r2SCAN meta-GGA predicts that Zn6TiO8 (Fm-3m) (-0.75% [111] uniaxial strain) has a total (electronic + ionic) dielectric constant of 25.2.
r2SCAN meta-GGA gives GeO2 (Pna2_1) (+1% [100] uniaxial strain) a total (electronic + ionic) dielectric constant of 5.1. When unstrained GeO2 (P42/mnm) is measured, the static permittivity is 14.5 (single crystal, in the basal plane, infrared reflectance).